Within r²SCAN, VLaBN (P4/nmm) (remark: doubtful) is found to have a lowest optical phonon at the zone centre (negative if imaginary) of 105.0 cm⁻¹. Within PBEsol, MgZnO2 (P3m1) (+3% uniaxial strain along [0001]) is found to have a mean electron mass of 0.24 m_e. In experiments on unstrained CdTe (F-43m), the band gap is 1.44 eV (298 K). zinc-blende CdTe (F-43m) (-1.5% biaxial strain in the (110) plane) was studied in GW (G0W0 from PBEsol), where its calculated band gap equals 1.30 eV. Within PET-OMAD-S (machine-learned potential), ordered Cd₀.₅Zn₀.₅S₀.₅Se₀.₅ (P3m1) (same cell size and shape as HgZnSSe) is found to have an elastic constant C44 of 19.22 GPa, a Poisson's ratio (Hill average) of 0.331, a longitudinal speed of sound in a polycrystal of 4.109 km/s, a transverse speed of sound in a polycrystal of 2.065 km/s and an elastic Debye temperature of 240.1 K. When Pd (Fm-3m) at ambient pressure is measured, the volume is 14.75 Å³/atom (diffraction). Within EAM (force field), Pd (pressure: 10 GPa) is found to have a volume of 14.1 Å³/atom. ordered Ga₀.₂₅Sc₀.₂₅In₀.₅N (I4̄m2) was studied in PBEsol (remark: doubtful: the gap is so narrow that the bands may be crossed or inverted), where its calculated smallest direct gap equals 0.659 eV. Within PBE, BP (P6₃/mmc) is found to have a density of states within about 0.2 eV of the Fermi level of 0.273 states/eV per atom, a mean Fermi velocity of 10.47 10⁵ m/s and an energy relative to the zinc blende structure of 1192 meV/atom. Measurements on unstrained CuCl (F-43m) find a hole mass of 2 m_e (experimental value from a literature table). CuCl (F-43m) (on the lattice of CuBr) was studied in GFN1-xTB (tight binding) (remark: doubtful), where its hole mass (harmonic mean over directions) equals 3.936 m_e. Nb₂CN (P4/mmm) was studied in PBE, where its volume equals 11.0 Å³/atom. Measurements on unstrained BeSe (F-43m) find a band gap of 4.0 eV. Within B3LYP, B3 BeSe (+1.2% [110] uniaxial strain) is found to have a calculated band gap of 4.05 eV. Within PBEsol, argutite (GeO₂) ((001) plane strained biaxially by -2.4%) is found to have a strain normal to the (001) plane of 1.667 %. Within PBE, α-Hf (sheared by +1.5% between the [0001] and [112̄0] axes) is found to have a density of states within about 0.2 eV of the Fermi level of 0.796 states/eV per atom, a mean Fermi velocity of 3.936 10⁵ m/s, an energy relative to the unstrained cell of 0.915 meV/atom and a shear stress of 0.845 GPa. Within r²SCAN, CdTi (P4/nmm) is found to have a density of states within about 0.2 eV of the Fermi level of 0.553 states/eV per atom. CaLi₂GeO₄ (I4̄2m) was studied in PBEsol, where its bulk modulus equals 89 GPa. Mo₂WTa (P2/m) was studied in PBEsol, where its bulk modulus equals 274 GPa. Experimentally, Ru2Ge3 (Pbcn) has a volume of 14.68 Å³/atom (diffraction). Ru₂Ge₃ (I4/mmm) was studied in PBEsol, where its volume equals 14.3 Å³/atom. Experimentally, KBr (Fm-3m) has a band gap of 7.4 eV. rock-salt KBr was studied in PBEsol, where its calculated smallest direct gap equals 4.364 eV. Within WC, AlNiAgTi (P4mm) is found to have a calculated band gap of 0.00 eV. NbTi₃N₄ (Pm3̄m) was studied in PBE, where its energy of formation equals -1.55 eV/atom. In the lab, SrF2 (Fm-3m) shows a volume of 15.54 Å³/atom (diffraction). Within MS2, fluorite-type SrF₂ is found to have a volume of 16.3 Å³/atom. Within PET-OMAD-S (machine-learned potential), ordered Ba₀.₅Sr₀.₅ (P4/mmm) is found to have an energy of mixing from Sr and Ba in the Fm-3m structure of 5.853 meV/atom. NaPd (Fd-3m) was studied in r²SCAN (remark: doubtful), where its electron-phonon coupling constant λ equals 0.199 and its electrons' mean free path at 300 K equals 14.13 nm. PbCdS₂ (P4̄m2) was studied in PBEsol, where its hole mass (harmonic mean over directions) equals 0.779 m_e. Within PBEsol, In₂ScYN₄ (I4̄m2) is found to have a volume of 12.7 Å³/atom. TiSiC₂ (R3m) was studied in rev-vdW-DF2, where its volume equals 11.8 Å³/atom. Within HSE06, ordered AlP₀.₅As₀.₅ (P3m1) ((112̄0) plane strained biaxially by -2.4%) is found to have a calculated smallest direct gap of 2.475 eV. Within LDA, LaKS₂ (R3̄m) ((0001) plane strained biaxially by +3%) (remark: without LO-TO splitting) is found to have a top optical phonon of 233 cm-1. Within MACE-MPA-0 (machine-learned potential), TiP-type ZrAs (P63/mmc) (+3.6% biaxial strain in the (0001) plane, other dimensions held) is found to have an energy relative to the unstrained cell of 35.79 meV/atom and a mean in-plane stress, positive in tension of 7.215 GPa. NbTa₂N₃ (P6̄m2) was studied in PBEsol, where its density of states within about 0.2 eV of the Fermi level equals 0.067 states/eV per atom, its shear modulus (Hill average) equals 248.4 GPa, its Young's modulus (Hill average) equals 604.6 GPa, its elastic constant C11 equals 652.9 GPa, its elastic constant C12 equals 216.7 GPa and its elastic constant C13 equals 157.4 GPa. Within r²SCAN, Au2S (Pn-3m) (at 1 GPa) (remark: doubtful) is found to have a mean electron mass of 0.21 m_e. Within PET-MAD-S 1.6 (machine-learned potential), AlBPSb (P3m1) is found to have a shear modulus (Hill average) of 55.73 GPa, a Young's modulus (Hill average) of 137.6 GPa, an elastic constant C11 of 171.2 GPa, an elastic constant C12 of 50.09 GPa, an elastic constant C13 of 29.66 GPa and an elastic constant C33 of 217.5 GPa. Within HSE06@PBE, HgNa₂O₂ (I4/mmm) is found to have a calculated smallest direct gap of 3.183 eV.